Simulation summary

Crystal & Space group & System & Method & Result & experimental value \\
\hline
SiO2 & P3_121 & biaxial ε∥ = +3.6%, (0001) plane & DFT (LDA) & lattice parameter along the a axis 5.053 Å; c-axis length 5.354 Å; mass density 2.528 g/cm³; average nearest-neighbor distance 1.615 Å; minimum first-shell distance around Si 1.615 Å; largest Si–ligand distance in the first coordination shell 1.617 Å & unstrained SiO2 (α-quartz (low quartz), P3121): density 2.65 g/cm³; unstrained SiO2 (α-quartz, P3121): a = 4.91, c = 5.371 Å (natural mineral, XRD Rietveld) \\
Mn2Ga4O9 & Pbam & - & PBE+U & lattice parameter along the a axis 7.466 Å; lattice parameter b 8.201 Å; c-axis length 6.614 Å & - \\
Bi2WO6 & Cmce & - & DFT (PBEsol) & lattice parameter along the a axis 5.369 Å; lattice parameter b 16.66 Å; c-axis length 5.396 Å; mass density 9.605 g/cm³; average nearest-neighbor distance 2.053 Å; minimum first-shell distance around O 1.891 Å & Bi2WO6 (Pca21): density 9.5 g/cm³ \\
HfZrS2TeSe & Pm & biaxial ε∥ = -1.2%, (001) plane & PBE+D3(BJ) & lattice parameter along the a axis 6.331 Å; lattice parameter b 3.669 Å; c-axis length 12.50 Å; mass density 6.184 g/cm³; average nearest-neighbor distance 2.606 Å; minimum first-shell distance around S 2.503 Å & - \\
Cs3ErBr6 & Fm-3m & - & DFT (PBEsol) & lattice parameter along the a axis 12.14 Å; mass density 3.884 g/cm³; average nearest-neighbor distance 3.113 Å & - \\
HfTi2GeO8 & P2/m & - & DFT (PBE) & lattice parameter along the a axis 4.644 Å; lattice parameter b 3.034 Å; c-axis length 9.323 Å; mass density 6.001 g/cm³; average nearest-neighbor distance 1.962 Å; cell angle beta (conventional cell) 90.28 ° & - \\
WMo2GeSi5 & Cm & - & DFT (r2SCAN) & lattice parameter along the a axis 12.06 Å; lattice parameter b 4.565 Å; c-axis length 4.550 Å; mass density 7.946 g/cm³; average nearest-neighbor distance 2.588 Å; cell angle beta (conventional cell) 100.7 ° & - \\
Zr3Ta3Ga4 & Amm2 & +1.6% biaxial strain in the (001) plane & DFT (PBE) & lattice parameter along the a axis 3.598 Å; lattice parameter b 10.27 Å; c-axis length 10.08 Å; mass density 9.766 g/cm³; average nearest-neighbor distance 2.657 Å; minimum first-shell distance around Ga 2.473 Å & - \\
smithsonite (ZnCO3) & R-3c & - & DFT (PBEsol) & lattice parameter along the a axis 4.656 Å; c-axis length 14.87 Å; mass density 4.473 g/cm³; average nearest-neighbor distance 1.453 Å; minimum first-shell distance around Zn 2.102 Å; largest Zn–ligand distance in the first coordination shell 2.102 Å & a = 4.66, c = 14.99 Å (smithsonite), density 4.4 g/cm³ (hexagonal, 293 K) \\
MgHg3O4 & Pm & 2 GPa & DFT (PBE) & lattice parameter along the a axis 5.905 Å; lattice parameter b 3.518 Å; c-axis length 6.307 Å; mass density 8.746 g/cm³; average nearest-neighbor distance 2.126 Å; ⟨dNN⟩ (Hg site, 4-fold coordination) 2.280 Å & - \\
Sr2CuO2I2 & I4/mmm & -0.8% [110] uniaxial strain & PBE+D3(BJ) & lattice parameter along the a axis 4.021 Å; c-axis length 19.63 Å; mass density 5.490 g/cm³; average nearest-neighbor distance 2.555 Å; minimum first-shell distance around I 3.316 Å; largest I–ligand distance in the first coordination shell 3.395 Å & unstrained Sr2CuO2I2 (K2NiF4 type, I4/mmm): a = 4.03 Å \\
B2AlGaO6 & R-3 & at 15 GPa & DFT (PBE) & lattice parameter along the a axis 4.493 Å; c-axis length 13.67 Å; mass density 4.467 g/cm³; average nearest-neighbor distance 1.486 Å; ⟨dNN⟩ (B site, 3-fold coordination) 1.374 Å & - \\
BiSbSeTe2 & Cm & - & r²SCAN+D3(BJ) & lattice parameter along the a axis 20.50 Å; lattice parameter b 4.254 Å; c-axis length 7.363 Å; mass density 6.931 g/cm³; average nearest-neighbor distance 2.971 Å; cell angle beta (conventional cell) 97.17 ° & - \\
Y2GeSiO7 & Cm & biaxial ε∥ = +1%, (010) plane & DFT (PBE) & lattice parameter along the a axis 7.054 Å; lattice parameter b 9.053 Å; c-axis length 4.942 Å; mass density 4.205 g/cm³; average nearest-neighbor distance 1.799 Å; minimum first-shell distance around Ge 1.757 Å & - \\
TiSi3O8 & P-4m2 & +2% [001] uniaxial strain & DFT (r2SCAN) & lattice parameter along the a axis 5.331 Å; c-axis length 7.868 Å; mass density 1.932 g/cm³; average nearest-neighbor distance 1.627 Å; minimum first-shell distance around Ti 1.791 Å; largest Ti–ligand distance in the first coordination shell 1.791 Å & - \\
orthorhombic SiS2 & Ibam & - & PBE+D3(BJ) & lattice parameter along the a axis 5.391 Å; lattice parameter b 9.544 Å; c-axis length 5.520 Å; mass density 2.156 g/cm³; average nearest-neighbor distance 2.140 Å; minimum first-shell distance around Si 2.140 Å & a = 5.564 Å (structure determination, on the paper's own axes), density 2.04 g/cm³ (orthorhombic) \\
K5Cr8O16 & P-1 & - & PBE+U & lattice parameter along the a axis 6.035 Å; lattice parameter b 7.509 Å; c-axis length 9.071 Å & - \\
SnCl4 & P2/c & - & PBE+D3(BJ) & lattice parameter along the a axis 6.348 Å; lattice parameter b 7.264 Å; c-axis length 6.219 Å; mass density 3.179 g/cm³; average nearest-neighbor distance 2.414 Å; cell angle beta (conventional cell) 108.3 ° & - \\
Ru4Ir & Cm & -1.5% uniaxial strain along [010] & DFT (PBEsol) & lattice parameter along the a axis 9.761 Å; lattice parameter b 2.659 Å; c-axis length 10.32 Å; mass density 14.83 g/cm³; average nearest-neighbor distance 2.627 Å; minimum first-shell distance around Ir 2.631 Å & - \\
HfSe2 & P2_1/c & biaxial ε∥ = +2%, (100) plane & DFT (PBE) & lattice parameter along the a axis 6.345 Å; lattice parameter b 6.828 Å; c-axis length 6.830 Å; mass density 7.646 g/cm³; average nearest-neighbor distance 2.693 Å; minimum first-shell distance around Hf 2.646 Å & unstrained HfSe2 (P-3m1): density 7.46 g/cm³ \\
Pb6SSe3Te2 & Pm & - & DFT (PBEsol) & lattice parameter along the a axis 7.575 Å; lattice parameter b 4.369 Å; c-axis length 10.70 Å; mass density 8.284 g/cm³; average nearest-neighbor distance 3.049 Å; cell angle beta (conventional cell) 90.07 ° & - \\
PdNiGe2 & Pmn2_1 & +2% [001] uniaxial strain & DFT (PBEsol) & lattice parameter along the a axis 3.478 Å; lattice parameter b 5.522 Å; c-axis length 6.099 Å; mass density 8.799 g/cm³; average nearest-neighbor distance 2.412 Å; minimum first-shell distance around Pd 2.401 Å & - \\
PbZrO3 & Amm2 & - & DFT (r2SCAN) & lattice parameter along the a axis 4.138 Å; lattice parameter b 5.895 Å; c-axis length 6.022 Å; mass density 7.832 g/cm³; average nearest-neighbor distance 2.101 Å; minimum first-shell distance around Zr 2.020 Å & a = 4.134, b = 5.89, c = 5.897 Å (diffraction, on the paper's own axes); PbZrO3 (Pbam): density 8.3 g/cm³ \\
Pb2TiSnO6 & P4/mmm & 10 GPa & DFT (PBE) & lattice parameter along the a axis 3.984 Å; c-axis length 7.920 Å; mass density 8.944 g/cm³; average nearest-neighbor distance 2.120 Å; minimum first-shell distance around O 1.908 Å; largest O–ligand distance in the first coordination shell 2.052 Å & - \\
GeCr4O7 & P63 & - & PBE+U & lattice parameter along the a axis 7.995 Å; c-axis length 4.981 Å & - \\
NbMo7N8 & P3m1 & -3% [0001] uniaxial strain & DFT (PBE) & lattice parameter along the a axis 5.824 Å; c-axis length 5.515 Å; mass density 8.985 g/cm³; average nearest-neighbor distance 2.150 Å; minimum first-shell distance around Mo 2.145 Å; largest Mo–ligand distance in the first coordination shell 2.205 Å & - \\
Mn3Co2Ni7 & P2/m & - & DFT (PBEsol) & lattice parameter along the a axis 4.953 Å; lattice parameter b 3.466 Å; c-axis length 7.783 Å; mass density 9.031 g/cm³; average nearest-neighbor distance 2.447 Å; cell angle beta (conventional cell) 107.4 ° & - \\
In5As2Sb3 & R3m & - & DFT (PBE) & lattice parameter along the a axis 4.574 Å; c-axis length 55.86 Å; mass density 5.361 g/cm³; average nearest-neighbor distance 2.766 Å; minimum first-shell distance around Sb 2.831 Å; largest Sb–ligand distance in the first coordination shell 2.885 Å & - \\
Li2TaNbO6 & R3 & biaxial ε∥ = +1.2%, (0001) plane & DFT (PBE) & lattice parameter along the a axis 5.313 Å; c-axis length 14.41 Å; mass density 5.427 g/cm³; average nearest-neighbor distance 1.972 Å; minimum first-shell distance around Li 2.173 Å; largest Li–ligand distance in the first coordination shell 2.353 Å & - \\
TaIrTe4 & Pmn21 & -1% biaxial strain in the (001) plane & r²SCAN+D3(BJ) & lattice parameter along the a axis 3.745 Å; lattice parameter b 12.42 Å; c-axis length 13.57 Å; mass density 9.293 g/cm³; average nearest-neighbor distance 2.689 Å; minimum first-shell distance around Te 2.647 Å & TaIrTe4 (Pmn21): a = 3.77, b = 12.421, c = 13.184 Å (single crystal, 113 K, single-crystal X-ray diffraction, on the paper's own axes) \\
Cd2FeV2O8 & Cmce & - & PBE+U & lattice parameter along the a axis 6.491 Å; lattice parameter b 12.45 Å; c-axis length 8.656 Å & - \\
LiAgF4 & P2_1/c & 5 GPa & DFT (PBEsol) & lattice parameter along the a axis 5.215 Å; lattice parameter b 6.948 Å; c-axis length 8.645 Å; mass density 4.597 g/cm³; average nearest-neighbor distance 1.872 Å; minimum first-shell distance around F 1.845 Å & - \\